| compound | space group | system | functional | remark | result | experimental value |
|---|---|---|---|---|---|---|
| lithium azide (LiN₃) | C2/m, No. 12 | - | DFT (r2SCAN) | - | volume 10.5 Å³/atom | - |
| NaF2H | P63/mmc | - | DFT-PBEsol | - | volume 11.9 Å³/atom | NaF2H (R-3m): volume = 11.98 Å³/atom (diffraction) |
| GeSc₂STe₃ | R3m, No. 160 | - | rVV10 | - | density of states within about 0.2 eV of the Fermi level 0.272 states/eV per atom | - |
| Ag₄SrSb₂ | R3̄m, No. 166 | - | PET-OMat-S (machine-learned potential) | - | formation energy -0.31 eV/atom | - |
| GaIn₃BAs₅ | Cm, No. 8 | - | DFT (r2SCAN) | doubtful: the gap is so narrow that the bands may be inverted | hole mass (harmonic mean over directions) 0.047 m_e | - |
| BaSrIn₂O₆ | Fm3̄m, No. 225 | - | DFT (LDA) | - | volume 14.0 Å³/atom | - |
| stannite copper cadmium tin sulfide | - | pressurized to 1.5 GPa | DFT (r2SCAN) | - | volume 20.8 Å³/atom | - |
| γ-indium monoselenide | R3m, No. 160 | +1.5% uniaxial deformation along [11̄00] | B3LYP | - | theoretical smallest direct gap 1.218 eV | unstrained InSe (rhombohedral, R3m): smallest direct gap = 1.35 eV |
| MoPt2Ni | P4/mmm | - | hybrid DFT (HSE06) | - | transverse speed of sound in a polycrystal 2.580 km/s; elastic Debye temperature 352.7 K | - |
| CuSeO3 | P-1 | on the lattice of AgSeO3 | HSE06+D3(BJ) | - | net magnetic moment 0.20 μB/atom | unstrained CuSeO3 (Pnma): saturation moment per atom = 0.14 μB (powder, magnetometry) |
| MoPd | Pmma, No. 51 | - | hybrid DFT (HSE06) | - | theoretical band gap 0.00 eV | - |
| Ru₃PtNi₂ | P3m1, No. 156 | - | DFT-PBEsol | - | lowest optical phonon at the zone centre (negative if imaginary) 64.19 cm⁻¹ | - |
| SnGeSi₄ | Imm2, No. 44 | pressurized to 1 GPa | DFT (r2SCAN) | without LO-TO splitting | highest zone-center phonon frequency 471 cm-1 | - |
| Mg2BeHg3Te6 | P3m1 | on the lattice of Mg2BeCd3Te6 | MN15 | - | theoretical smallest direct gap 1.723 eV | - |
| CsLi2F3 | Immm | - | evGW0@r²SCAN | - | theoretical band gap 11.41 eV | - |
| Ga₅N₂P₃ | Imm2, No. 44 | - | r²SCAN+SOC | doubtful: it includes the strain energy of another functional's geometry | formation energy -0.39 eV/atom | - |
| Ti3HfC2N2 | Cmmm | - | DFT-PBEsol | - | lowest optical phonon at the zone centre (negative if imaginary) 135.3 cm⁻¹; electron-phonon coupling constant λ 0.520; electrons' mean free path at 300 K 6.182 nm | - |
| YBiO₂I₂ | P4mm, No. 99 | (001)-plane biaxial strain: +1% | r²SCAN+D3(BJ) | - | theoretical smallest direct gap 2.590 eV | - |
| Sr₂IrZn | Cm, No. 8 | - | MACE-MPA-0 (machine-learned potential) | - | volume 32.9 Å³/atom | - |
| wolframite-type scandium niobate | - | - | DFT-PBEsol | - | bulk modulus 174 GPa | - |
| Cu3Au-type Pt₃In | - | - | SG4 | - | volume 15.9 Å³/atom | volume = 15.86 Å³/atom (diffraction) |
| CaMgIn | P4/nmm, No. 129 | - | DFT (r2SCAN) | - | volume 27.9 Å³/atom | - |
| Ca₅MgGe₂O₂ | Imm2, No. 44 | - | DFT (r2SCAN) | - | theoretical band gap 0.00 eV | - |
| ScPtAs | F4̄3m, No. 216 | - | DFT-PBEsol | - | bulk modulus 132 GPa | - |